When rock-salt BaO is calculated with optB86b-vdW, the formation enthalpy is -2.75 eV atom⁻¹. In experiments on it, the formation enthalpy is -558 kJ/mol (298 K). When KFeO2 [Pbca] is calculated with PBE0, the spin moment per Fe atom is 3.72 μ_B. Experimentally, it has an ordered moment of 3.91 μB (for Fe). We ran HSEsol on B2 IrAl [Pm-3m] and found that its formation enthalpy is -1.17 eV atom⁻¹. Experimentally, it has a formation enthalpy of -185 kJ/mol (give or take 0.018, by direct synthesis calorimetry). When Fe2B2O5 [P-1] is calculated with PBE, the spin moment per Fe atom is 3.37 μ_B. We ran r²SCAN+rVV10 on BSb [F-43m] and found that its mean atomic volume is 17.9 Å³ per atom. We ran HSE06 on Mg7Si4O14(OH)2 [C2] and found that its modulus of elasticity in shear (isotropic) is 92.9 GPa, its polycrystalline elastic modulus E is 229 GPa and its Poisson's ratio of a randomly oriented polycrystal is 0.233. When Er2CdS4 spinel is calculated with MS2, the mean atomic volume is 24.6 Å³ per atom. Experimentally, Er2CdS4 (Fd-3m) has a volume of 24.42 Å³/atom (diffraction). We ran optB88-vdW on KB6 [Pm-3m] and found that its unit-cell edge length a is 4.212 Å. In experiments on it, a = 4.232 Å. When CaZn2 [Imma] is calculated with MS2, the mean atomic volume is 20.3 Å³ per atom. When CsCl-type HfRu is calculated with PET-OMATPES (a learned potential that was trained on r²SCAN), at its own relaxed structure and not DFT's, the formation enthalpy is -0.91 eV atom⁻¹. When it is measured, the formation enthalpy is -183.6 kJ/mol (calorimetry). We ran r²SCAN+D3 on TbPO4 [I41/amd] and found that its bulk elastic modulus is 159 GPa. When L12 FeNi3 [Pm-3m] is calculated with PBE, the c33 is 277 GPa, the c44 is 131 GPa and the c66 is 131 GPa. Experiment gives FeNi3 (Pm-3m) a C44 of 124 GPa (298 K). We ran HSE06+D3 on hexagonal Sc3In [P63/mmc] and found that its unit-cell edge length a is 6.269 Å and its unit-cell parameter c is 5.133 Å. In experiments on it, a = 6.42, c = 5.18 Å (X-ray diffraction). When orthorhombic Ta3N5 is calculated with revPBE+D3, the formation enthalpy is -0.99 eV atom⁻¹. Experiment gives it a formation enthalpy of -1.101 eV/atom (powder, high-temperature oxide melt drop solution calorimetry). We ran r²SCAN on β-PbF2 and found that its mean atomic volume is 17.3 Å³ per atom. As measured, PbF2 (Fm-3m) has a volume of 17.46 Å³/atom (diffraction). We ran CAM-B3LYP on rock-salt LiH (on the r2SCAN structure) and found that its calculated E_gap is 7.28 eV.